Calculated properties

[r2SCAN+rVV10] Mn₅Ni₈Ge₃ (#221): E_form = -0.28 eV atom⁻¹
[PBE] Li3PSe4 (Pmn21): average volume per atom = 23.6 Å³ per atom
[r2SCAN] Rh2CoSn (I4/mmm): computed band-gap energy = 0.00 eV
[r2SCAN] elpasolite K₂NaScF₆: optical dielectric constant calculated with r2SCAN = 2.03
[r2SCAN] Heusler Ni₂TiSn: E_form = -0.43 eV atom⁻¹ [experimental value: formation enthalpy -187 kJ/mol (298 K, direct reaction calorimetry)]
[DFT (r2SCAN)] MnFeO₂ (#12), start: r²SCAN: band gap of the r2SCAN starting point for G0W0 = 0.50 eV
[PBE0] NaClF₆ (#12): average volume per atom = 15.8 Å³ per atom
[r2SCAN] I₂O₅ (#14): average volume per atom = 15.7 Å³ per atom
[r2SCAN] Na₂MgHg₃Tl₃ (#193), treated as non-magnetic: mass per unit volume = 9.20 g/cm3, cohesive energy E_c = 1.40 eV atom⁻¹, density of states at the Fermi level = 0.355 per eV per atom
[r2SCAN] RbKNaAs (F-43m): E_form = -0.44 eV atom⁻¹
[HSEsol] Cs₂As₃ (#69): computed band-gap energy = 0.92 eV
[PBE] GdS (Fm-3m): E_form = -2.10 eV atom⁻¹ [experimental value: formation enthalpy -440 kJ/mol (298 K, solution calorimetry)]
[r2SCAN] Sc₃Al(BO₃)₄ (#155): average volume per atom = 10.2 Å³ per atom
[r2SCAN] Na3VO3Se (R3c): total magnetic moment per atom = 0.00 μB per atom
[HSE06] Tl₂Cu₂TiS₄ (#132): computed band-gap energy = 1.81 eV
[r2SCAN] Li3Ni2H10 (Fmmm): total magnetic moment per atom = 0.00 μB per atom